Simulation summary

formula	space group	case	theory	remark	highest zone-center phonon [cm-1]	experiment
BaCaN<sub>4</sub>	C2	-2% equibiaxial strain in (001)	PBEsol	without LO-TO splitting	1602	-
BaMgSe<sub>4</sub>Zr	P4/nbm	-	r²SCAN	without LO-TO splitting	339	-
Ge<sub>2</sub>Mo<sub>2</sub>TaZr	P4mm	-	PBEsol	without LO-TO splitting	270	-
HgS<sub>7</sub>SeZn<sub>7</sub>	P3m1	-	r²SCAN	without LO-TO splitting	340	-
KGaBr3	C2/m	-	PBEsol	without LO-TO splitting	305	-
LuN<sub>2</sub>Nb	P6<sub>3</sub>/mmc	-	HSE06	without LO-TO splitting	694	-
orthorhombic InLaO<sub>3</sub>	Pnma	-	r²SCAN	without LO-TO splitting	611	-
gamma-N<sub>4</sub>Si<sub>3</sub>	-	+1% equibiaxial strain in (111)	HSE06	without LO-TO splitting	974	unstrained N4Si3 (P63/m): highest zone-centre phonon = 1047 cm⁻¹ (Raman)
Pb<sub>2</sub>SSe<sub>4</sub>TeZn<sub>4</sub>	Cm	in the unit cell of Zn<sub>4</sub>Hg<sub>2</sub>Se<sub>4</sub>TeS	PET-MAD-S 1.6 (machine-learned potential)	without LO-TO splitting	273	-
BaAg2As2	P4/mmm	-	r²SCAN	without LO-TO splitting	154	-
Ti3Sn	Pm-3m	-	SevenNet-l3i5 (machine-learned potential)	without LO-TO splitting	187	-
BPt<sub>2</sub>	P6<sub>3</sub>/mmc	[0001], [11-20] shear strain component = +2.25%	r²SCAN	without LO-TO splitting	521	-
ScNb4Cu	P4/mmm	-	PET-MAD-S 1.6 (machine-learned potential)	without LO-TO splitting	220	-
Cu<sub>3</sub>V<sub>2</sub>	I4/mmm	-	r²SCAN	without LO-TO splitting	272	-
α-CTa<sub>2</sub>	-	[11-20], [1-100] shear strain component = +3.6%	PBEsol	without LO-TO splitting	694	-
Cd<sub>3</sub>Se<sub>2</sub>Sn<sub>3</sub>Te<sub>4</sub>	C2/m	-	PBEsol	without LO-TO splitting	135	-
NaAu3ZrSe4	P-43m	-	PET-OMat-S+D3(BJ) (machine-learned potential)	without LO-TO splitting	266	-
beta-Fe<sub>2</sub>Ge	-	-	PBEsol	without LO-TO splitting	301	-
CoNiPt<sub>2</sub>	P2/m	-1.2% equibiaxial strain in (001)	PBEsol	without LO-TO splitting	270	-
Cu3TaS3Te	R3m	+2.25% shear strain between [0001] and [1-100]	HSE06	without LO-TO splitting	427	-
Ir<sub>2</sub>LaNbTa	I-4m2	-	PET-OMAD-S (machine-learned potential)	without LO-TO splitting	214	-
β-BMo	-	+2.4% equibiaxial strain in (100)	HSE06	without LO-TO splitting	639	-
Ga3Al3P4Sb2	Pmm2	-	PBEsol	without LO-TO splitting	434	-
HgMgTe<sub>2</sub>	Pmn2<sub>1</sub>	-	PBEsol	without LO-TO splitting	223	-
LaScCu2O2Te2	P4mm	-	PBEsol	without LO-TO splitting	449	-
CdMg<sub>2</sub>S<sub>3</sub>	Cc	-	r²SCAN	without LO-TO splitting	349	-
BaCaMgTe<sub>3</sub>	Cmcm	+3% (100) biaxial strain, out-of-plane dimension fixed	PBEsol	without LO-TO splitting	270	-
ilmenite-type GeMgO<sub>3</sub>	R-3	uniaxial [0001] strain of -2%	r²SCAN+D3(BJ)	without LO-TO splitting	734	unstrained GeMgO3 (R-3): highest zone-centre phonon = 722 cm⁻¹ (powder, Raman and infrared spectroscopy)
GaMgPt<sub>2</sub>	I4/mmm	-	HSE06	without LO-TO splitting	309	-
CdLiNaO<sub>4</sub>Ti	I-4	+1.5% equibiaxial strain in (001)	r²SCAN	without LO-TO splitting	733	-
Fe<sub>2</sub>MnPt	I4/mmm	in the unit cell of MnFe<sub>2</sub>Ni	r²SCAN	doubtful: it relaxed to a cell whose proportions differ from the given one's by over 8%; without LO-TO splitting	338	-
GeSi<sub>5</sub>	P3m1	-	r²SCAN	without LO-TO splitting	507	-